Compound  Space group  System  Theory  Computed lowest direct band-gap energy E_dir [eV]  measured
ZnMgO2  #141  uniaxially strained by -2.4% along [001]  PBEsol  3.199  ZnMgO2 (alloy, P63mc): band gap 4.5 eV (film)